First-principles data

RhPd, (110) film, about 8 Å thick ({100} on the underlying cubic axes) / DFT-PBEsol / unit-cell parameter a 3.801 Å / unit-cell edge length b 3.839 Å / average nearest-neighbour interatomic distance 2.650 Å / geometric thickness (center to center of the outermost atoms) 5.826 Å
Ca2PI (R-3m) / DFT-r2SCAN / unit-cell parameter a 4.307 Å / cell parameter along the c axis 22.29 Å; vs experimental value: a = 4.31 Å